HfZrN2 in P3m1 / MS2 (remark: doubtful: the k-mesh, or the interpolation on it, may be too coarse) / density of electronic states g(E) within roughly 0.4 eV on either side of the Fermi level: 0.255 states/eV per atom
In2ZnGe in #63 / GGA-PBE / theoretical density: 6.589 g cm⁻³ / mean nearest-neighbor separation: 2.773 Å / lattice parameter a: 9.771 Å / unit-cell parameter c: 5.708 Å
Ge2SeS, isolated sheet / rev-vdW-DF2 / ionization potential: 4.40 eV
Hf2GeSiO8 in #82, +3% biaxial strain in the (110) plane / HSE06@PBE / calculated smallest valence-to-conduction band gap at the same k-point: 6.128 eV
ZrAl in #221 / GGA-PBE / density of electronic states g(E) within roughly 0.2 eV on either side of the Fermi level: 1.140 states/eV per atom / Fermi velocity averaged over the Fermi surface: 3.425 10⁵ m/s
Cd3ZnS4 in #156, -1.2% biaxial strain in the (0001) plane / LDA / average volume per atom: 22.1 Å^3/atom
WMoS2Se2, isolated sheet, +1.6% uniaxial strain along a shortest lattice vector / GFN1-xTB (tight binding) / E_strained − E_unstrained: 2.199 meV per atom / uniaxial stress (tension positive): 1.390 N/m
CaPbTi2O6 in #123 / RPBE / E_f: -2.63 eV per atom
HCoO2 in #63 / r²SCAN / E_f: -1.22 eV per atom
KLuS2 in #166, at 1 GPa / r²SCAN / average volume per atom: 24.3 Å^3/atom [lab value: KLuS2 (R-3m) at ambient pressure: volume 24.61 Å³/atom (301 K, diffraction)]
Na2Ge2Se5 in Cmcm, -2.4% uniaxial strain along [010], other dimensions held / HSE06 / calculated band-gap energy: 2.52 eV
chalcopyrite LiInTe2 in #122 / GW (G₀W₀@PBE) / calculated smallest valence-to-conduction band gap at the same k-point: 2.325 eV [lab value: band gap 1.5 eV (tetragonal, direct)]
Zr3Mn3Sn2 in #187 / GGA-PBE / density of electronic states g(E) within roughly 0.2 eV on either side of the Fermi level: 0.959 states/eV per atom / spin polarisation of the electronic states near the Fermi level: -12.63 % / largest local magnetic moment (spin contribution): 3.202 μ_B
MgSiTa2O8 in #3 / MACE-MPA-0 (machine-learned potential) / Hill-averaged shear modulus GH: 90.50 GPa / Hill Young's modulus EH: 233.6 GPa / Poisson's ratio (Hill): 0.290 / isotropic aggregate VP: 6.527 km s⁻¹ / transverse sound velocity vt of the polycrystalline aggregate: 3.547 km s⁻¹ / θD^el: 539.2 K
MoSn3S8 in R-3m / GGA-PBE / E_f: -0.35 eV per atom
3R-WSe2 in R3m / LDA / calculated band-gap energy: 0.95 eV [lab value: WSe2 (2H, P63/mmc): band gap 1.2 eV (bulk, indirect)]